| Crystal | Space group | Case | Theory | Remark | Result | measured |
|---|---|---|---|---|---|---|
| CSi7 | Amm2 | - | DFT-r2SCAN | - | N(E) within ~0.4 eV of EF 0.080 states/eV per atom | - |
| tetragonal WSi2 | I4/mmm | Ge substituting for Si, 1 in 18 | optB88-vdW | doubtful: it includes the strain energy of another functional's geometry | substitution energy E_sub 0.68 eV | - |
| zirconium silicate(100) surface | I-4m2, no. 119 | 5.6 Å thick film | HSE06@PBE | - | EA 2.16 eV | - |
| TaWSi4 | Cmmm | (010) surface, 15.9 Å film | DFT-PBEsol | - | average distance from each atom to its closest neighbor 2.575 Å; slab thickness d between the centres of the outermost atoms 14.32 Å; shortest interatomic distance d_min 2.526 Å | - |
| HfSnGe₂O₈ | Cm, no. 8 | - | DFT-PBE | - | formation energy per atom -1.99 eV atom⁻¹ | - |
| Hf₄WC₅ | R-3m, no. 166 | point defect V_C× (site 2 of 3), 30-atom supercell | DFT-PBEsol | - | mean radial displacement of the defect's first coordination shell (positive outward) 0.086 Å; largest displacement of a host atom 0.086 Å | - |
| Ga₃P₂Sb | P3m1, no. 156 | - | DFT-PBE | - | cell length a 4.049 Å; unit-cell edge length c 20.09 Å | - |
| orthorhombic germanium monosulfide | - | 2D sheet, 2 layers thick | HSE06@PBE | - | EA 3.21 eV | GeS (Pnma): electron affinity = 4.11 eV (photoemission ionisation energy minus band gap) |
| Ca₄SbAsSe | P3m1, no. 156 | - | GLLB-SC | - | hole effective mass (harmonic mean over directions) 3.436 m_e | - |
| LiBiO₂ | Pmm2, no. 25 | point defect Fᵢ×, 32-atom supercell, +4.5% in-plane biaxial strain, (100)-oriented in the ordered crystal's frame | PBEsol+D3(BJ) | - | calculated widest band gap in the vicinity of the Fermi level 1.420 eV; calculated E_LUMO − E_HOMO 0.000 eV | - |
| InGaNSb(11-20) surface | P3m1, no. 156 | 7.8 Å thick film | DFT-r2SCAN | doubtful: it includes the strain energy of another functional's geometry | surface energy σ 0.18 J m⁻² | - |
| HAl5O8 | P63mc | Si substituting for Al (site 1 of 3), 1 in 10 | DFT-PBE | - | cell spin magnetic moment 0.938 μ_B; largest on-site spin moment 0.149 μ_B | - |